1. ordered CdSe0.5Te0.5 in R-3m: DFT-PBEsol V/N 24.7 A^3/atom
2. InGa3Al2P2As4 in P1, P1 order with 36% unlike pairs: DFT-PBEsol relative energy taking the P1 atomic ordering with 50% unlike-species pairs as zero 1.632 meV/atom
3. Ta2WCN2 in Amm2, -3% uniaxial strain along [010]: r²SCAN+rVV10 calculated E_g 0.00 eV
4. rhombohedral lanthanum aluminium oxide: GW (G0W0 from PBE) calculated min. direct gap 5.875 eV; vs experimental value: band gap = 5.6 eV (single crystal, optical measurement)
5. thortveitite-type indium digermanate in C2/m, +1% uniaxial strain parallel to [001]: r²SCAN+rVV10 ΔE vs. the undeformed cell 0.580 meV/atom, σ (uniaxial, tension positive) 1.453 GPa
6. W8CoCuSi2 in P422: revPBE magnetic moment 0.04 μB per atom
7. Sc2GaAl2N5 in R-3m: DFT-PBEsol bulk modulus K 231 GPa
8. Mn2Pd3Sn in P-3m1: DFT-PBE magnetic moment 1.43 μB per atom
9. ZrNbRu2Si2 in Pm, +1% uniaxial strain along [100]: PET-MAD-S 1.6 (machine-learned potential) V/N 15.3 A^3/atom
10. ordered Ta0.5Nb0.5Mo in P2/m: SevenNet-l3i5 (machine-learned potential) V/N 17.0 A^3/atom
11. tin(IV) oxide (SnO2) in C2/m: DFT-PBE E_form -1.50 eV/atom; vs experimental value: SnO2 (P42/mnm): formation enthalpy = -577.6 kJ/mol (298 K)
12. GaB4N3P2 in R3m, +1% biaxial strain in the (0001) plane: PET-OMAD-S (machine-learned potential) V/N 9.4 A^3/atom
13. ZnIn2SiO6 in P-6m2: DFT-PBE V/N 12.1 A^3/atom
14. CoCuAl in F-43m: EAM (force field) min. optical phonon freq. at Γ (imag. as negative) 204.3 cm-1
15. TiGeSi2O8 in Imm2: MACE-MPA-0 (machine-learned potential) E_form -2.59 eV/atom
16. TaN in P63/mmc: PET-OMat-S (machine-learned potential) Hill-averaged shear modulus G_H 184.0 GPa, Young's modulus E in the Hill approximation 465.1 GPa, total energy with respect to the P-62m structure 231.1 meV/atom, Hill-averaged Poisson ratio 0.264, polycrystalline longitudinal elastic wave velocity v_l 6.218 km/s, transverse elastic wave velocity in the polycrystal 3.523 km/s; vs experimental value: TaN (hexagonal): Young's modulus = 590 GPa